Ba2PbSn3O9 (P4/mmm, no. 123) by DFT-r2SCAN -> electron effective mass m* 0.24 m₀
Ca4AlBi (P4mm, no. 99) by PET-MAD-S 1.6 (machine-learned potential) -> B_0 29 GPa
MgCd2SeTe2 (P3m1, no. 156), -2.4% [1-100] uniaxial strain by DFT (LDA) -> calculated energy band gap 0.57 eV
6H-SiC (P6_3mc, no. 186) by GFN1-xTB (tight binding) -> directional harmonic mean hole mass ⟨1/m_h*⟩⁻¹ 0.925 m₀ [lab value: hole mass 1 m_e (6H, single overall value)]
AlBN2 (P3m1, no. 156), external pressure of 4 GPa by DFT-PBEsol -> volume per atom 8.1 Å³/atom
ScPb2TaO6 (Amm2), +4.5% biaxial strain in the (100) plane by DFT-PBE -> volume per atom 15.1 Å³/atom
Mo6Fe4Co2B (Fd-3m, no. 227) by DFT-PBE -> highest spin magnetic moment among all atomic sites 0.270 μ_B
Mn4FeC2 (P1, no. 1) by DFT-PBE -> volume per atom 9.1 Å³/atom
In3Al3As2Sb4 (Cm), +0.75% uniaxial strain along [001] by DFT-PBE -> cell length a 19.22 Å, cell parameter along the b axis 4.439 Å, c lattice constant 8.976 Å, mass per unit volume 4.747 g/cm³, avg. NN distance r_NN 2.667 Å, distance from aluminum to the closest atom in its first coordination shell 2.592 Å
TaSb (P6_3/mmc, no. 194) by DFT-PBE -> volume per atom 23.1 Å³/atom
WNbS4 (P-3m1) by PBE+D3(BJ) -> formation energy -1.05 eV per atom
Fe3Rh20B6 (Fm-3m, no. 225) by DFT-PBE -> formation energy -0.18 eV per atom
HfN (Fm-3m, no. 225), at the lattice parameters of TiN by DFT-PBEsol -> near-Fermi-level density of states (DOS, window half-width ≈ 0.2 eV) 0.243 states/eV per atom, mean magnitude of the group velocity on the Fermi surface 12.85 10⁵ m/s, polycrystalline shear modulus in the Voigt-Reuss-Hill approximation 277.3 GPa, VRH Young's modulus 726.5 GPa, stiffness matrix element C11 1463 GPa, stiffness matrix element C12 223.9 GPa [lab value: unstrained HfN (cubic, Fm-3m): shear modulus 202 GPa; unstrained HfN (rock salt, Fm-3m): Young's modulus 498 GPa (orientation average from single-crystal elastic constants)]
MoAl2 (Fm-3m) by DFT (LDA) (remark: doubtful) -> volume per atom 17.9 Å³/atom
TaWC2 (P4/mmm), -1.2% biaxial strain in the (001) plane by DFT-PBEsol -> near-Fermi-level density of states (DOS, window half-width ≈ 0.2 eV) 0.393 states/eV per atom, mean magnitude of the group velocity on the Fermi surface 8.397 10⁵ m/s, ⟨σ_∥⟩ (tension positive) -11.62 GPa
ZrSi3C2Ge2 (P3m1), at 5 GPa by DFT-PBEsol -> near-Fermi-level density of states (DOS, window half-width ≈ 0.2 eV) 0.319 states/eV per atom
TiRuIr2O8 (Cmm2) by SevenNet-0 (machine-learned potential) -> min. optical phonon freq. at Γ (imag. as negative) 112.8 cm-1
Na2La2Si3O10 (I4/mmm, no. 139), biaxially strained by -1.6% in the (001) plane by DFT-r2SCAN -> volume per atom 10.6 Å³/atom
TaNbO5 (Pm, no. 6) by GW (G₀W₀@PBE) -> calculated energy band gap 3.44 eV
cubic Sr2NiWO6 (Fm-3m, no. 225) by rSCAN -> highest spin magnetic moment among all atomic sites 1.656 μ_B [lab value: Sr2NiWO6 (tetragonal B-site ordered double perovskite, I4/m): ordered moment 1.9 μB (for Ni, 1.5 K, neutron powder diffraction)]
Ba3PbNb2O9 (P6_3/mmc, no. 194), biaxially strained by +0.5% in the (0001) plane by DFT-PBEsol -> volume per atom 16.6 Å³/atom
TiAl3C3 (P6_3/mmc, no. 194), biaxially strained by +2% in the (0001) plane by DFT-PBE -> energy relative to the unstrained structure 11.77 meV per atom, ⟨σ_∥⟩ (tension positive) 8.223 GPa
InGaO3 (R32), +2.4% biaxial strain in the (0001) plane by DFT-PBE -> electron effective mass m* 0.14 m₀
Na2SrGeS4 (I-42m) by DFT-r2SCAN -> cell length a 7.151 Å, c lattice constant 7.508 Å, mass per unit volume 2.893 g/cm³, avg. NN distance r_NN 2.448 Å [lab value: Na2SrGeS4 (trigonal, R3c): density 2.998 g/cm³ (calculated from lattice parameters)]